{"formula": "monoclinic Ca3Sc8ThO16", "sg": "Pm, No. 6", "case": "neutral vacant O site, O-rich regime", "xc": "DFT (r2SCAN)", "formation energy E_f [eV]": 6.67}
{"formula": "orthorhombic Sn2GeO6", "sg": "Pbcn, No. 60", "xc": "DFT (r2SCAN)", "volume per atom [A^3/atom]": 10.9}
{"formula": "orthorhombic Cu3PSe2S2", "sg": "Fmm2, No. 42", "xc": "the study of doping limits (r2SCAN, against HSE06's band edges)", "Fermi-level limit for hole doping, measured upward from the top of the valence band [eV]": -0.99, "n-type pinning energy below the CBM [eV]": 0.67}
{"formula": "TaMnSi4", "sg": "P4/mmm", "xc": "DFT (r2SCAN)", "bulk modulus B_0 [GPa]": 170}
{"formula": "RhTa7Nb7TcO40", "sg": "Cm", "xc": "r2SCANh", "volume per atom [A^3/atom]": 17.7}
{"formula": "cubic CdSe", "sg": "F-43m, No. 216", "xc": "r2SCAN+rVV10", "enthalpy of formation [eV/atom]": -0.73, "measured": "CdSe (P63mc): formation enthalpy = -140 kJ/mol, or -0.75 eV/atom (298 K, thermochemical tables)"}
{"formula": "monoclinic Ru8CuAl", "sg": "P2/m, No. 10", "xc": "DFT (r2SCAN)", "crystal density [g/cm³]": 11.12, "formation energy ΔE_cp relative to the most competing phases [meV/atom]": 89, "E_coh per atom [eV/atom]": 5.84, "D(E_F) [per eV per atom]": 0.63}
{"formula": "orthorhombic Zr2Se", "sg": "Pnnm, No. 58", "xc": "DFT (r2SCAN)", "modulus of rigidity [GPa]": 60, "Young's modulus (Y) [GPa]": 155}